compound  symmetry  system  theory  result  lab value
PbFCl-type BaFBr  -  Se_Br center, 1 out of 8  r²SCAN  cell parameter a 4.514 angstrom; c lattice constant 7.521 angstrom; average distance from the impurity site to the 9 nearest atoms 3.400 angstrom; atomic volume change ΔΩ/Ω0 0.499 %  -
MgFeRh4Al2  P4/mmm  -  r²SCAN  cell parameter a 4.242 angstrom; c lattice constant 6.008 angstrom  -
Sr2HfSnO6  P21/c  Nb substituting for Hf, 1 in 4  r²SCAN  cell parameter a 5.736 angstrom; b-axis lattice constant 5.754 angstrom; c lattice constant 9.957 angstrom; average distance from the impurity site to the 6 nearest atoms 2.061 angstrom; atomic volume change ΔΩ/Ω0 -0.267 %  -
ferroelectric LiNbO3  -  -  GGA-PBEsol  cell parameter a 5.133 angstrom; c lattice constant 13.81 angstrom; mass density 4.674 g/cm^3; average nearest-neighbor distance 1.917 angstrom; mean bond length at the Li site for 6-fold coordination 2.144 angstrom  a = 5.151, c = 13.865 Å (300 K, diffraction), density 4.64 g/cm³ (trigonal, X-ray density)
PtPd4InGe  P4/mmm  -  r²SCAN  cell parameter a 4.013 angstrom; c lattice constant 7.026 angstrom  -
AgAlS2  P3m1  Li substituting for Ag, 1 in 9  HSE  cell parameter a 3.520 angstrom; c lattice constant 6.822 angstrom; average distance from the impurity site to the 4 nearest atoms 2.535 angstrom; atomic volume change ΔΩ/Ω0 -0.450 %  -
SrYCr2O8  I-4m2  -  GGA-PBEsol  cell parameter a 7.282 angstrom; c lattice constant 6.265 angstrom  -
CrPdP  P-62m  -  GGA-PBEsol  cell parameter a 6.308 angstrom; c lattice constant 3.543 angstrom; mass density 7.728 g/cm^3; average nearest-neighbor distance 2.402 angstrom; minimum atomic pair distance r_min 2.339 angstrom  -
Nb4GaS8  F-43m  -  GGA-PBEsol  cell parameter a 9.914 angstrom  a = 10.02 Å (X-ray diffraction)
Ga8Ge  C2  -  GGA-PBEsol  cell parameter a 8.413 angstrom; b-axis lattice constant 15.69 angstrom; c lattice constant 8.474 angstrom  -
Zr2GaC  R3m  In_Ga center, 1 out of 7  r²SCAN  cell parameter a 3.322 angstrom; c lattice constant 21.66 angstrom; average distance from the impurity site to the 13 nearest atoms 3.235 angstrom; atomic volume change ΔΩ/Ω0 1.232 %  -
Ag4TiSe4  I-42m  Ti-site vanadium, 1 out of 4  r²SCAN  cell parameter a 6.218 angstrom; c lattice constant 11.55 angstrom; average distance from the impurity site to the 4 nearest atoms 2.420 angstrom; atomic volume change ΔΩ/Ω0 -0.399 %  -